First-principles data

trigonal Cs2PbSnI6 in P-3m1 / HSE / calculated minimum direct band gap 3.20 eV / density 4.48 g/cc [experiment: Cs2PbSnI6 (alloy, Pnma): band gap = 1.35 eV (film, optical absorption onset)]
tetragonal Tl2BeSnTe4 in I-42m / HSE / calculated minimum direct band gap 1.05 eV / density 6.87 g/cc